First-principles data

TiSiO4 (Cmmm); rigid-ion Morse (force field) (remark: without LO-TO splitting); highest phonon wavenumber at q = 0 (without LO–TO splitting): 953 cm^-1
orthorhombic GeSiO4 (Cmmm); PBE (remark: without LO-TO splitting); highest phonon wavenumber at q = 0 (without LO–TO splitting): 846 cm^-1
Ga4Te3S (P3m1), -3% biaxial strain in the (0001) plane; PET-OMat-S+D3(BJ) (machine-learned potential) (remark: without LO-TO splitting); highest phonon wavenumber at q = 0 (without LO–TO splitting): 303 cm^-1
orthorhombic Ta2O5 (Cmmm), -1% uniaxial strain parallel to [010]; PBE (remark: without LO-TO splitting); highest phonon wavenumber at q = 0 (without LO–TO splitting): 844 cm^-1
w-BN, +1% uniaxial strain parallel to [0001]; PBE+D3(BJ) (remark: without LO-TO splitting); highest phonon wavenumber at q = 0 (without LO–TO splitting): 1114 cm^-1 [expt.: unstrained BN (hexagonal, AA' stacking, P63/mmc): highest zone-centre phonon 1366 cm⁻¹ (Raman spectroscopy)]
WMoO6 (P4mm), at 4.5 GPa; LDA (remark: without LO-TO splitting); highest phonon wavenumber at q = 0 (without LO–TO splitting): 1071 cm^-1
WTe2, 2D form, biaxially strained in plane by +0.8%; CHGNet 0.3.0 (machine-learned potential) (remark: without LO-TO splitting); highest phonon wavenumber at q = 0 (without LO–TO splitting): 177 cm^-1
B2 YRh (Pm-3m); PBEsol (remark: without LO-TO splitting); highest phonon wavenumber at q = 0 (without LO–TO splitting): 146 cm^-1
tetragonal HfV3O8 (P-4m2); PBE (remark: without LO-TO splitting); highest phonon wavenumber at q = 0 (without LO–TO splitting): 726 cm^-1
ScCdInO4 (R3m), at 5 GPa; PBEsol (remark: without LO-TO splitting); highest phonon wavenumber at q = 0 (without LO–TO splitting): 607 cm^-1
monoclinic SnSi7 (Pm), +0.75% (100) biaxial strain; GFN1-xTB (tight binding) (remark: without LO-TO splitting); highest phonon wavenumber at q = 0 (without LO–TO splitting): 459 cm^-1
cubic In2O (Pn-3m); r2SCAN (remark: without LO-TO splitting); highest phonon wavenumber at q = 0 (without LO–TO splitting): 326 cm^-1
tetragonal RbInS2 (I4/mcm); PBEsol (remark: without LO-TO splitting); highest phonon wavenumber at q = 0 (without LO–TO splitting): 330 cm^-1
orthorhombic GeSi3 (Imm2), +0.5% (010) biaxial strain; PBEsol (remark: without LO-TO splitting); highest phonon wavenumber at q = 0 (without LO–TO splitting): 487 cm^-1 [expt.: Si0.75Ge0.25 (diamond-type random alloy, Fd-3m): highest zone-centre phonon 502 cm⁻¹ (film, 300 K, Raman scattering)]
marcasite-type FeSe2; r2SCAN (remark: without LO-TO splitting); highest phonon wavenumber at q = 0 (without LO–TO splitting): 318 cm^-1
beta-BeO, +2% biaxial (001) strain at constant perpendicular cell length; r2SCAN (remark: without LO-TO splitting); highest phonon wavenumber at q = 0 (without LO–TO splitting): 973 cm^-1 [expt.: unstrained BeO (bromellite, P63mc): highest zone-centre phonon 1097 cm⁻¹ (Raman)]